[DFT (PBE)] LaMnCu (Imma, no. 74) (remark: not the ground state): D(E) averaged from about 0.2 eV below to about 0.2 eV above E_F = 1.265 states/eV per atom, spin polarization ratio near the Fermi energy = -39.79 %, largest on-site spin moment = 3.037 Bohr magnetons
[DFT (LDA)] ScGe2SbTe5 (P3m1), +3% biaxial strain in the (0001) plane (remark: doubtful: the gap is so narrow that the bands may be inverted): effective mass of electrons = 0.22 m_e
[PET-OMat-S (machine-learned potential)] TaNbC (P-3m1, no. 164): lowest optical-branch frequency at the BZ center (negative for an imaginary mode) = 56.34 1/cm
[DFT (PBE)] AuInSn3 (Cc, no. 9): formation energy = -0.08 eV/atom
[DFT (PBE)] CuYS2 (I-42d, no. 122): volume = 23.5 Å^3/atom [observed: CuYS2 (Pnma): volume 21.06 Å³/atom (diffraction)]
[DFT (PBE)] WO3 (Pm-3m): average nearest-neighbor distance = 1.913 Å, lattice parameter a = 3.826 Å, average nearest-neighbor distance at the 6-coordinate W site = 1.913 Å [observed: a = 3.772 Å (powder)]
[PBE+D3(BJ)] Sb2Se3, 2D slab: effective mass of electrons = 0.13 m_e
[DFT (PBE)] LaCoP4 (Pbam, no. 55): lattice parameter a = 9.289 Å, unit-cell parameter b = 12.98 Å, lattice constant c = 3.582 Å
[SCAN] ScAl2 (Fd-3m, no. 227), on the lattice of YAl2: D(E) averaged from about 0.2 eV below to about 0.2 eV above E_F = 0.591 states/eV per atom
[DFT (PBEsol)] SrZrCo4Ge4 (C2/m), +1.5% biaxial strain in the (010) plane: distance from Ge to its farthest first-shell neighbor = 2.619 Å, ε_zz (z normal to the (010) plane) = -1.359 %
[PET-OMat-S (machine-learned potential)] WMoO6 (P4/n, no. 85), -2.25% uniaxial strain along [100]: volume = 13.9 Å^3/atom
[DFT (PBE)] GeSc2Se2Te2 (Pmm2, no. 25): volume = 26.8 Å^3/atom
[DFT (PBE)] CuSeS (Pca2_1, no. 29), +3% biaxial strain in the (001) plane: volume = 18.6 Å^3/atom
[DFT (PBE)] MgZnSi4O10 (Amm2, no. 38): effective mass of electrons = 0.41 m_e
[CHGNet 0.3.0 (machine-learned potential)] CdZn2S3 (P3m1), -3% uniaxial strain along [11-20]: volume = 21.9 Å^3/atom
[DFT (PBEsol)] GaAl2Sb3 (Imm2) (remark: doubtful): static ε_r = 15.3
[MACE-MPA-0 (machine-learned potential)] Ag2HgO2 (I4/mmm, no. 139): bulk modulus = 73 GPa
[DFT (PBE)] ThCr2Si2-type LaPd2As2: volume = 19.9 Å^3/atom
[DFT (PBEsol)] Rb2MoO4 (Fd-3m, no. 227): lowest optical-branch frequency at the BZ center (negative for an imaginary mode) = 29.25 1/cm, average high-frequency dielectric constant = 2.891, polarization-averaged long-wavelength refractive index = 1.700, Δn (n_e − n_o) = 0.000
[PBE+D3(BJ)] W2MoReS8 (Cm), +2% biaxial strain in the (100) plane: lattice parameter a = 24.58 Å, unit-cell parameter b = 3.207 Å, lattice constant c = 5.563 Å, mass density = 7.045 g/cm3, average nearest-neighbor distance = 2.404 Å, minimum first-shell distance around Mo = 2.415 Å
[DFT (PBE)] CoNiAl4 (R-3m, no. 166): mass density = 4.107 g/cm3, average nearest-neighbor distance = 2.443 Å, lattice parameter a = 4.005 Å, lattice constant c = 19.69 Å, average nearest-neighbor distance at the 8-coordinate Ni site = 2.469 Å
[PET-OMat-S (machine-learned potential)] CuPt-ordered In2AsSb (R3m, no. 160): formation energy = -0.15 eV/atom
[DFT (r2SCAN)] Ti4VCN4 (Immm, no. 71), +0.8% biaxial strain in the (001) plane: lattice parameter a = 3.014 Å, unit-cell parameter b = 4.249 Å, lattice constant c = 14.92 Å, mass density = 5.395 g/cm3, average nearest-neighbor distance = 2.111 Å, minimum first-shell distance around N = 2.113 Å
[MACE-MPA-0+D3(BJ) (machine-learned potential)] Sr2HfSnO6 (P4/m, no. 83): second-order elastic constant C44 = 89.96 GPa, Poisson's ratio (Voigt–Reuss–Hill average) = 0.246, longitudinal sound speed in the polycrystalline material = 6.290 km s⁻¹, transverse elastic wave velocity in the polycrystal = 3.653 km s⁻¹, Debye temperature (elastic) = 506.1 K
[DFT (r2SCAN)] wurtzite InP (P63mc): energy relative to zinc blende = 5.37 meV atom⁻¹
[PET-OMAD-S (machine-learned potential)] Ga3AlN3P (P3m1, no. 156): G_H = 69.48 GPa, modulus of elasticity (Hill average) = 179.4 GPa, second-order elastic constant C11 = 229.4 GPa, second-order elastic constant C12 = 107.6 GPa, second-order elastic constant C13 = 81.41 GPa, second-order elastic constant C33 = 291.0 GPa
[DFT (r2SCAN)] cinnabar-type HgTe, -0.5% biaxial strain in the (0001) plane: calculated E_g^dir = 1.099 eV [observed: unstrained HgTe (F-43m): band gap 0.0 eV (300 K)]
[DFT (PBEsol)] 2H-ZnSe, +1.5% biaxial strain in the (0001) plane, other dimensions held (remark: doubtful): static ε_r = 10.4 [observed: unstrained ZnSe (F-43m): static permittivity 9.25 (296 K, below 20 Hz, capacitance)]
[DFT (r2SCAN)] Sn3In2O6 (I4/mmm, no. 139): volume = 15.6 Å^3/atom
[DFT (PBEsol)] ScAlO3 (R3c, no. 161), -3.6% uniaxial strain along [0001], other dimensions held: static ε_r = 15.3
[DFT (PBE)] Si2GeSn (P3m1, no. 156), +0.8% uniaxial strain along [11-20]: calculated band-gap energy = 0.00 eV
[DFT (PBE)] HfZrS2Se2 (Cm, no. 8): hole conductivity effective mass (directional harmonic mean) = 0.293 m_e